{"formula": "CsAgF5", "sg": "C2/m", "case": "on the lattice of FrAgF5", "xc": "DFT-HSE06", "calculated E_gap [eV]": 0.0}
{"formula": "ZrAuZn", "sg": "I4mm", "xc": "MS-B86bl", "calculated E_gap [eV]": 0.0}
{"formula": "cubic LiVPtZn", "sg": "F-43m", "case": "at the lattice parameters of LiNbPtZn", "xc": "DFT-HSE06", "calculated E_gap [eV]": 0.7}
{"formula": "orthorhombic WMoCSi", "sg": "Pmm2", "xc": "MS0", "calculated E_gap [eV]": 0.0}
{"formula": "tetragonal Ba₂Cd₄P₂SbAs", "sg": "I4mm", "xc": "DFT-HSE06", "calculated E_gap [eV]": 0.7}
{"formula": "orthorhombic Tl₂Au₂Se₃S", "sg": "Amm2", "case": "under uniaxial strain of +2.4% in the [010] direction", "xc": "DFT-r2SCAN", "calculated E_gap [eV]": 0.0}
{"formula": "NaBiF4", "sg": "I41/amd", "xc": "HSE12s", "calculated E_gap [eV]": 6.3}
{"formula": "Pb5S3Se2", "sg": "R-3m", "case": "-4.5% uniaxial strain along [0001]", "xc": "r2SCAN+rVV10", "remark": "doubtful: the gap is so narrow that the bands may be crossed or inverted", "calculated E_gap [eV]": 0.1}
{"formula": "orthorhombic AlGaO₃", "sg": "Cmc2₁", "xc": "r2SCAN+D3(BJ)", "calculated E_gap [eV]": 3.9, "observed": "AlGaO3 (alloy, R-3c): band gap 6.45 eV (film, XPS energy-loss onset)"}
{"formula": "Ba2AgP", "sg": "R-3m", "xc": "DFT-r2SCAN", "calculated E_gap [eV]": 0.9}
{"formula": "CoNiAgIr", "sg": "Pmm2", "xc": "DFT (LDA)", "calculated E_gap [eV]": 0.0}
{"formula": "Sn3HgS4", "sg": "Cmmm", "xc": "DFT-PBEsol", "calculated E_gap [eV]": 0.0}
{"formula": "TiSi3C4", "sg": "R3m", "case": "at 16 GPa", "xc": "r2SCAN+rVV10", "calculated E_gap [eV]": 1.4}
{"formula": "monoclinic Ta₂Nb₇", "sg": "C2/m", "case": "biaxial ε∥ = -1%, (100) plane", "xc": "DFT-r2SCAN", "calculated E_gap [eV]": 0.0}
{"formula": "HfTiGe2O8", "sg": "Cm", "xc": "DFT-HSE06", "calculated E_gap [eV]": 4.6}
{"formula": "monoclinic LiZrAsO₅", "sg": "C2/c", "xc": "r2SCAN+rVV10", "calculated E_gap [eV]": 4.4}
{"formula": "orthorhombic Ru₂NiAl₃", "sg": "Cmmm", "case": "at the lattice parameters of Ru₂PtAl₃", "xc": "DFT-HSE06", "calculated E_gap [eV]": 0.0}
{"formula": "orthorhombic Mg₂AuGa₃", "sg": "Pmm2", "xc": "r2SCAN+rVV10", "calculated E_gap [eV]": 0.0}
{"formula": "NiCu3In2", "sg": "P-3m1", "case": "+2.4% biaxial strain in the (10-10) plane", "xc": "PBEsol+DMFT", "calculated E_gap [eV]": 0.0}
{"formula": "Ba3GaO", "sg": "Pm-3m", "xc": "DFT-r2SCAN", "calculated E_gap [eV]": 0.0}
{"formula": "tetragonal BeCu₂", "sg": "I4/mmm", "case": "at the lattice parameters of BeAu₂", "xc": "DFT-r2SCAN", "calculated E_gap [eV]": 0.0}
{"formula": "orthorhombic Zr₄N₄At₃Br", "sg": "Fmm2", "xc": "HSE06+D3(BJ)", "calculated E_gap [eV]": 1.7}
{"formula": "tetragonal La₂NiInC", "sg": "P4/mmm", "xc": "DFT-PBEsol", "calculated E_gap [eV]": 0.0}
{"formula": "orthorhombic Sr₂CuZn", "sg": "Amm2", "xc": "DFT-HSE06", "calculated E_gap [eV]": 0.0}